DFT results

Formula; Space group; Case; Functional; Volume [Å3/atom]; experimental value
anatase-type zirconium oxide; I4_1/amd, tetragonal; -; PET-OMAD-S (machine-learned potential); 14.2; ZrO2 (P21/c): volume 11.73 Å³/atom (298 K, diffraction)
Co2Pt2GeSi3; Pm, monoclinic; -; GGA-PBE; 13.9; -
Li4Na2HgPb; P4/mmm; +1.6% biaxial strain in the (001) plane; PET-OMAD-S (machine-learned potential); 20.8; -
Zn4S3Te; Cm, monoclinic; P = 6 GPa; Stillinger-Weber (force field); 20.8; -
LuFe6Ge3Si3; P-6m2, hexagonal; [0001] axis strained uniaxially by +0.8%; GGA-PBEsol; 12.7; -
LaTaO4; Cmc21; -; DFT-LDA; 13.1; volume 13.70 Å³/atom (diffraction)
TaHf2NbGe4; Pmmm; -1.2% biaxial strain in the (001) plane; PET-MAD-S 1.6 (machine-learned potential); 17.3; -
BiSc2AlO6; R3, rhombohedral; -; PET-OMat-S (machine-learned potential); 12.2; -
Pb2HgSe3; P-3m1, trigonal; P = 6 GPa; MACE-MPA-0 (machine-learned potential); 25.4; -
Zr2Ti2NbN5; Immm, orthorhombic; P = 16 GPa; SevenNet-l3i5 (machine-learned potential); 10.4; -
ZrPtS4; P2/m, monoclinic; biaxially strained by +1.6% in the (100) plane; PBE+D3(BJ)-ATM; 20.3; -
InGaPAs; Cm; -; GGA-PBEsol; 23.9; -